formula & space group & system & functional & remark & cell volume per atom [Å^3/atom] & experiment \\
\hline
Li2BiNbO6 (lithium bismuth niobium oxide) & No. 148 & at 4 GPa & DFT-PBE & - & 11.2 & - \\
sulvanite-type Cu3TaSe4 & - & +0.8% uniaxial strain along [111] & LDA+U & - & 21.3 & - \\
NaKCoF4 & I4mm & - & PET-OMat-S (machine-learned potential) & - & 15.0 & - \\
AlB2N2P & No. 187 & at 1 GPa & DFT (LDA) & - & 12.2 & - \\
InGa2Sb2As & No. 44 & - & PET-OMat-S (machine-learned potential) & - & 29.8 & - \\
Sn2S3Se & No. 156 & +2% biaxial strain in the (0001) plane & PET-OMat-S+D3(BJ) (machine-learned potential) & - & 23.9 & - \\
CsCl-type LiMg & - & - & MACE-MPA-0 (machine-learned potential) & - & 20.3 & - \\
Ti-Ru-Al compound Ti2RuAl3 & No. 119 & +1.2% biaxial strain in the (001) plane & DFT-PBEsol & - & 15.5 & - \\
TiO2(B) & - & +3.6% uniaxial strain along [001] & DFT-PBE & - & 12.4 & unstrained TiO2 (P42/mnm): volume 10.39 Å³/atom (300 K, diffraction) \\
CdGa2O4 spinel & - & +0.5% biaxial strain in the (001) plane & MACE-MPA-0 (machine-learned potential) & - & 11.9 & - \\
SrPbTiSnO6 & No. 131 & - & DFT-PBE & - & 13.2 & - \\
Pt-Cd-Pb compound PtCdPb & No. 215 & - & SCAN & - & 22.9 & - \\
Ga2AlSb3 (gallium aluminum antimonide) & No. 119 & - & PET-OMat-S (machine-learned potential) & - & 30.1 & - \\
Mo3CrS4Se4 & No. 156 & +1.6% uniaxial strain along [11-20] & GFN1-xTB (tight binding) & doubtful: it relaxed to a cell whose proportions differ from the given one's by over 8% & 18.2 & - \\
Cu-Sn compound CuSn4 & No. 68 & -3% biaxial strain in the (010) plane & DFT-PBEsol & doubtful: the k-mesh, or the interpolation on it, may be too coarse & 22.5 & - \\
Mg5HgS3Te3 & No. 156 & - & DFT (LDA) & - & 27.7 & - \\
In5GaP5Sb & No. 156 & - & PET-MAD-S 1.6 (machine-learned potential) & - & 26.1 & - \\
HgBr (mercury bromide) & No. 139 & -1.6% uniaxial strain along [100] & MACE-MPA-0+D3(BJ) (machine-learned potential) & - & 31.5 & unstrained HgBr (I4/mmm): volume 30.00 Å³/atom (diffraction) \\
RbCr3F10 (rubidium chromium fluoride) & No. 51 & - & PBE+U & - & 13.4 & - \\
α-B6O & - & -1.5% uniaxial strain along [0001] & DFT-PBEsol & - & 7.2 & unstrained B6O (R-3m): volume 7.37 Å³/atom (diffraction) \\
ZrSn3Se8 (zirconium tin selenide) & No. 166 & - & PET-OMAD-S (machine-learned potential) & - & 26.0 & - \\
Ti-Co-Cu compound Ti2CoCu & No. 123 & +2% uniaxial strain along [100] & PET-OMat-S (machine-learned potential) & - & 13.8 & - \\
RuCo2Si6 (ruthenium cobalt silicide) & No. 71 & - & PET-OMat-S (machine-learned potential) & - & 13.8 & - \\
MgZnO2 (magnesium zinc oxide) & No. 156 & +1.5% uniaxial strain along [0001] & PET-OMat-S (machine-learned potential) & - & 12.4 & - \\